Compound; Space group; Theory; Calculated bandgap energy [eV]; measured
CaMnGe2O6; C2/c; r²SCAN+U; 1.96; band gap 3.44 eV (powder, diffuse reflectance)
Li2Zn(CO3)2; R-3, No. 148; hybrid DFT (HSE06); 5.75; -